Computed values

Within GGA-PBE, monoclinic ordered RuGe$_{0.5}$Si$_{0.5}$ (P2$_1$) is found to have a formation energy from the elements of -0.43 eV atom⁻¹.
The (110) surface of tetragonal IrNiCuAl$_3$ (P4mm) (4.2 Å film) was studied in r²SCAN, where its work function φ equals 4.83 eV.
Within GGA-PBE, the (001) surface of orthorhombic Ta$_2$NbGe$_6$ (C222) (20.4 Å film) is found to have a work function φ of 4.37 eV.
The (010) surface of pyrite-type palladium diselenide (9.4 Å film) was studied in GGA-PBE, where its ⟨d$_{NN}$⟩ equals 2.475 angstrom, its distance between the top and bottom atomic planes of the slab equals 7.869 angstrom and its minimum atomic pair distance r$_{min}$ equals 2.402 angstrom.
The (11$\bar{2}$0) surface of hexagonal TiClF (P6$_3$/mmc) (4.0 Å film) was studied in LDA, where its work function φ equals 4.42 eV.
monoclinic Pb$_6$Se$_2$STe$_3$ (Cm) was studied in r²SCAN, where its formation energy from the elements equals -0.58 eV atom⁻¹.
The (110) surface of full-Heusler TiAlRu$_2$ (8.5 Å film) was studied in r²SCAN, where its average DOS within approximately ±0.2 eV of the Fermi level equals 0.610 states/eV per atom.
Ga substituting for Cd (site 2 of 2) in monoclinic ordered Mg$_{0.5}$Cd$_{0.25}$Zn$_{0.25}$O (Cm) (1 in 4) was studied in revPBE, where its theoretical widest band gap in the vicinity of the Fermi level equals 1.246 eV and its theoretical HOMO-LUMO gap equals 0.000 eV.
Pb substituting for Bi in rhombohedral BiRuO$_3$ (R3c) (1 in 6) was studied in GGA-PBE, where its average DOS within approximately ±0.4 eV of the Fermi level equals 0.675 states/eV per atom.
The (100) surface of monoclinic ordered Mg$_{0.8}$Zn$_{0.2}$S (C2/m) (21.2 Å film) was studied in GGA-PBE, where its surface formation energy equals 1.08 J m⁻².
Within HSE03, rhombohedral ordered AlP$_{0.5}$As$_{0.5}$ (R3m) is found to have a theoretical energy band gap of 1.86 eV.
Within r²SCAN+rVV10+SOC, rhombohedral SrPbCl$_4$ (R$\bar{3}$m) (remark: doubtful: it includes the strain energy of another functional's geometry) is found to have a formation energy from the elements of -2.12 eV atom⁻¹.
In substituting for Li in NaLiHg (P-6m2) (1 in 12) was studied in TPSS, where its average DOS within approximately ±0.4 eV of the Fermi level equals 0.446 states/eV per atom.
The (11$\bar{2}$0) surface of trigonal ordered Ba$_{0.5}$Ca$_{0.5}$Ga$_2$P$_2$ (P$\bar{3}$m1) (3.9 Å film) was studied in r²SCAN, where its electron affinity equals 2.55 eV.
Within GGA-PBE, the (110) surface of VMn (Pm-3m) (10.2 Å film) (remark: doubtful) is found to have an average DOS within approximately ±0.2 eV of the Fermi level of 0.919 states/eV per atom.
A sheet of Sb2Se3 (Pnma) (1 layer) was studied in PBE+D2, where its E$_{vac}$ − E$_{VBM}$ equals 5.17 eV. Measurements on Sb2Se3 (orthorhombic, Pbnm setting, Pnma) find an ionisation energy of 5.13 eV ((100) face, XPS valence band edge and secondary electron cut-off).